LDA run on Cu (copper) finished: volume = 11.0 Å^3/atom; vs measured: volume = 11.60 Å³/atom (diffraction)